First-principles data

Q: What does GGA-PBEsol give for Sc3CuAu [P2/m]?
A: The DOS within ~0.2 eV of EF is 1.050 states/eV per atom, the Voigt–Reuss–Hill shear modulus is 33.10 GPa, the VRH Young's modulus is 87.96 GPa, the Hill-averaged Poisson ratio is 0.329, the longitudinal wave velocity of the polycrystalline aggregate is 4.478 km s⁻¹ and the transverse sound velocity vt of the polycrystalline aggregate is 2.261 km s⁻¹.

Q: What does HSEsol give for orthorhombic Hf₃B₄ [Immm] (at p = 15 GPa)?
A: The DOS within ~0.2 eV of EF is 0.218 states/eV per atom.

Task: estimate the r²SCAN result for cubic SnHf₃ [Pm3̄m].
Answer: DOS within ~0.2 eV of EF 0.752 states/eV per atom and average Fermi velocity 3.310 10⁵ m/s

Task: estimate the r²SCAN+SOC result for cubic Ir₃Fe [Pm3̄m].
Answer: DOS within ~0.2 eV of EF 0.880 states/eV per atom, largest on-site spin moment 3.224 Bohr magnetons and magnitude of the largest atomic orbital magnetic moment 0.080 Bohr magnetons

Q: What does GGA-PBEsol give for hexagonal AlPdLa [P6̄m2]?
A: The DOS within ~0.2 eV of EF is 0.879 states/eV per atom and the average Fermi velocity is 4.108 10⁵ m/s.

Task: estimate the SCAN+rVV10 result for CuZn [Pmmn].
Answer: DOS within ~0.2 eV of EF 0.257 states/eV per atom

Task: estimate the GGA-PBEsol result for NbFeAs [P-62m] (remark: not the ground state).
Answer: DOS within ~0.2 eV of EF 0.824 states/eV per atom, spin polarization ratio near the Fermi energy 16.42 %, largest on-site spin moment 0.453 Bohr magnetons, E_MCA (positive: easy axis, negative: easy plane) -0.013 meV atom⁻¹, MCA energy density (+ easy axis, − easy plane) -0.156 MJ/m³ and element-resolved orbital moment for the most magnetic element 0.019 Bohr magnetons

Q: What does GGA-PBEsol give for Eu3SnZnTe5 [R3m] (at 2 GPa)?
A: The DOS within ~0.2 eV of EF is 1.184 states/eV per atom, the spin polarization ratio near the Fermi energy is 92.10 % and the largest on-site spin moment is 6.831 Bohr magnetons.

Task: estimate the WC result for beta-MoB₂.
Answer: DOS within ~0.2 eV of EF 0.315 states/eV per atom

Task: estimate the r²SCAN+D3(BJ) result for 1T-NbSe₂ (sheared by +1.5% between the [0001] and [112̄0] axes).
Answer: DOS within ~0.2 eV of EF 0.591 states/eV per atom, average Fermi velocity 4.617 10⁵ m/s, ΔE vs. the undeformed cell 0.282 meV atom⁻¹ and shear stress 0.275 GPa

Q: What does HSE give for cubic Ti₆Sc₂N [Fm3̄m] (uniaxial strain ε = +3% along [001])?
A: The DOS within ~0.2 eV of EF is 0.879 states/eV per atom.

Q: What does HSE12s give for FePt3Zn2 [P4/mmm]?
A: The DOS within ~0.2 eV of EF is 0.289 states/eV per atom, the spin polarization ratio near the Fermi energy is -23.34 % and the largest on-site spin moment is 3.941 Bohr magnetons.

Q: What does LDA give for Ta3Cu [Cmmm] (at 8 GPa)?
A: The DOS within ~0.2 eV of EF is 0.785 states/eV per atom and the average Fermi velocity is 4.416 10⁵ m/s.

Q: What does r²SCAN give for tetragonal CuV₇ [I4/mmm]?
A: The DOS within ~0.2 eV of EF is 1.150 states/eV per atom.

Task: estimate the LDA result for monoclinic Nb₃TaAsP₃ [Cm] (at p = 15 GPa).
Answer: DOS within ~0.2 eV of EF 0.133 states/eV per atom

Task: estimate the HSE result for tetragonal Zn₃BaSi [P4/nmm].
Answer: DOS within ~0.2 eV of EF 0.371 states/eV per atom

Q: What does GGA-PBEsol give for orthorhombic PdZr₂Si₂ [Immm]?
A: The DOS within ~0.2 eV of EF is 0.629 states/eV per atom.

Task: estimate the GGA-PBEsol result for orthorhombic CuCoVNb₅ [Pmm2].
Answer: DOS within ~0.2 eV of EF 1.012 states/eV per atom

Task: estimate the HSE result for tetragonal Al₂Zn₅Ca₂ [P4/mmm] (remark: doubtful).
Answer: DOS within ~0.2 eV of EF 0.301 states/eV per atom

Q: What does GGA-PBEsol give for trigonal PtFe₂ [P3̄m1] (at p = 5 GPa)?
A: The DOS within ~0.2 eV of EF is 1.204 states/eV per atom, the spin polarization ratio near the Fermi energy is -75.27 % and the largest on-site spin moment is 2.833 Bohr magnetons.

Task: estimate the HSE result for ScPt2Ag [P4/mmm].
Answer: DOS within ~0.2 eV of EF 0.131 states/eV per atom

Task: estimate the LAK result for SrAuAs [P-6m2] (+1.6% biaxial strain in the (0001) plane).
Answer: DOS within ~0.2 eV of EF 0.031 states/eV per atom

Task: estimate the r²SCAN result for monoclinic Sc₃Se₂S₂ [C2/m] (uniaxial strain ε = +2% along [010]).
Answer: DOS within ~0.2 eV of EF 0.434 states/eV per atom, ΔE vs. the undeformed cell 2.742 meV atom⁻¹ and uniaxial tensile stress (negative in compression) 2.005 GPa

Q: What does GGA-PBEsol give for monoclinic MoKRbCl₄Br₂ [C2] (uniaxial strain ε = -1.2% along [001])?
A: The DOS within ~0.2 eV of EF is 0.588 states/eV per atom, the spin polarization ratio near the Fermi energy is 100 %, the largest on-site spin moment is 1.424 Bohr magnetons, the ΔE vs. the undeformed cell is 0.225 meV atom⁻¹ and the uniaxial tensile stress (negative in compression) is -0.206 GPa.

In experiments on unstrained CaCo2As2 (I4/mmm), the ordered moment is 0.37 μB (for Co, 10 K, saturation magnetisation).
Task: estimate the GGA-PBEsol result for CaCo2As2 [I4/mmm] (on the lattice of YCo2As2).
Answer: DOS within ~0.2 eV of EF 0.559 states/eV per atom, spin polarization ratio near the Fermi energy 22.35 %, largest on-site spin moment 0.593 Bohr magnetons, E_MCA (positive: easy axis, negative: easy plane) 0.011 meV atom⁻¹, MCA energy density (+ easy axis, − easy plane) 0.115 MJ/m³ and element-resolved orbital moment for the most magnetic element 0.034 Bohr magnetons

Task: estimate the LDA result for tetragonal Ga₂CuTe₄ [I4̄2m] (input structure in space group I4̄2m).
Answer: DOS within ~0.2 eV of EF 0.449 states/eV per atom and ΔE relative to Fmm2 -0.44 meV atom⁻¹

Q: What does HSE give for monoclinic Sn₅Ag₂ [C2/m] (same cell size and shape as Ag₂In₅) (remark: doubtful)?
A: The DOS within ~0.2 eV of EF is 0.345 states/eV per atom.

Q: What does GGA-PBEsol give for tetragonal ZnPd₃Sr₂Ge₄ [P4̄m2]?
A: The DOS within ~0.2 eV of EF is 0.446 states/eV per atom.

Task: estimate the r²SCAN result for WCoRu3 [Cm].
Answer: DOS within ~0.2 eV of EF 0.939 states/eV per atom

Q: What does rev-vdW-DF2 give for RbCuAlF6 [P312] (remark: doubtful: the average over energy may be far from the value at the Fermi level itself, and can even change the other way)?
A: The DOS within ~0.2 eV of EF is 0.582 states/eV per atom.

Q: What does r²SCAN give for Np3Tl [Pm-3m]?
A: The DOS within ~0.2 eV of EF is 1.955 states/eV per atom, the average Fermi velocity is 1.309 10⁵ m/s, the spin polarization ratio near the Fermi energy is 75.46 % and the largest on-site spin moment is 4.254 Bohr magnetons.

Measurements on CoPt (P4/mmm) find an ordered moment of 1.7 μB (for Co, on a powder).
Task: estimate the PBEsol+SOC result for L10 CoPt [P4/mmm] (+1% uniaxial strain along [001]).
Answer: DOS within ~0.2 eV of EF 1.117 states/eV per atom, largest on-site spin moment 1.780 Bohr magnetons and magnitude of the largest atomic orbital magnetic moment 0.092 Bohr magnetons